CeCO (C2/m, no. 12) by optPBE-vdW => volume per atom 15.3 Å³ per atom
SiO₂ (P2₁, no. 4) by r²SCAN => volume per atom 14.9 Å³ per atom [measured: SiO2 (P3221): volume = 12.58 Å³/atom (298 K, diffraction)]
Ni₁₂MgSi₃ (P4/mmm, no. 123) by PBEsol => volume per atom 10.7 Å³ per atom
LiFeBr₂I₂ (C2, no. 5) by PBEsol => volume per atom 33.6 Å³ per atom